| formula | space group | system | method | remark | result | expt. |
|---|---|---|---|---|---|---|
| LiF | Fm-3m | at 7.5 GPa | r2SCAN meta-GGA | - | cell volume per atom 7.3 Å³ per atom | LiF (Fm-3m) at ambient pressure: volume 8.17 Å³/atom (diffraction) |
| Pd-Ag-Cu-In compound Pd₃AgCuIn | P3m1 | - | SCAN | doubtful: it includes the strain energy of another functional's geometry | ΔE_f -0.29 eV per atom | - |
| SnSiO₄ | Cmmm | - | revPBE | - | frequency of the lowest Γ-point optical mode (negative values denote imaginary frequencies) 118.9 1/cm | - |
| Ru-Cu-Al compound RuCuAl₄ | Cmmm | - | r2SCAN meta-GGA | - | ΔE_f -0.40 eV per atom | - |
| Fe-Co-Pt compound Fe₂Co₃Pt₃ | P4mm | under uniaxial strain of +1% in the [100] direction | r2SCAN meta-GGA | - | computed VBM–CBM gap 0.00 eV | - |
| half-Heusler TiNiSn | - | under biaxial strain of +0.75% in the (001) plane | DFT (PBE) | - | frequency of the lowest Γ-point optical mode (negative values denote imaginary frequencies) 208.8 1/cm | - |
| Pb5Se2Te3 | C2/m | -1% biaxial strain in the (001) plane | MACE-MPA-0 (machine-learned potential) | - | ΔE vs. the undeformed cell 1.634 meV atom⁻¹; average in-plane stress (σ_xx + σ_yy)/2 (tensile > 0) -0.793 GPa | - |
| Al₅P₄Sb | Imm2 | - | DFT (PBE) | - | cell volume per atom 22.5 Å³ per atom | - |
| lanthanum lutetium silicide La₂Lu₂Si₃ | P6̄m2 | under an applied pressure of 1.5 GPa | r2SCAN meta-GGA | - | cell volume per atom 29.8 Å³ per atom | - |
| Au-Cu-Sn compound AuCuSn₈ | C222 | - | AM05 | - | cell volume per atom 24.0 Å³ per atom | - |
| Mo2S3Se | - | sheet, on the lattice of Sn2S3Se | PW91 | - | computed VBM–CBM gap 0.00 eV | - |
| rutile TiO₂ | P4₂/mnm | under biaxial strain of -1.5% in the (110) plane | HSE06 hybrid DFT | - | computed smallest direct gap 3.478 eV | unstrained TiO2 (rutile, P42/mnm): smallest direct gap 3.2 eV |
| cubic Rb₂Se | - | under an applied pressure of 4 GPa | r2SCAN meta-GGA | - | a 7.595 Å; ρ 3.789 g/cm3; mean nearest-neighbour (NN) spacing 3.289 Å; shortest Rb–neighbor distance in the first coordination shell 3.289 Å; longest Rb–neighbour distance in the first coordination sphere 3.289 Å; change in cell volume -16.11 % | Rb2Se (Fm-3m) at ambient pressure: a = 8.019 Å (diffraction); Rb2Se (cubic, Fm-3m) at ambient pressure: density 3.22 g/cm³ (298 K) |
| La₃AgSiS₇ | P6₃ | under uniaxial strain of -2.25% in the [0001] direction | HSE06 hybrid DFT | - | computed smallest direct gap 2.931 eV | - |
| zirconium niobium molybdenum nitride Zr₃NbMo₂N₆ | Cm | under biaxial strain of -1% in the (010) plane | PET-MAD-S 1.6 (machine-learned potential) | - | cell volume per atom 11.3 Å³ per atom | - |
| Ruddlesden-Popper Sr₂HfO₄ | - | under uniaxial strain of +2% in the [100] direction | DFT (PBE) | - | ΔE vs. the undeformed cell 4.020 meV atom⁻¹; uniaxial stress σ (positive in tension) 4.204 GPa | - |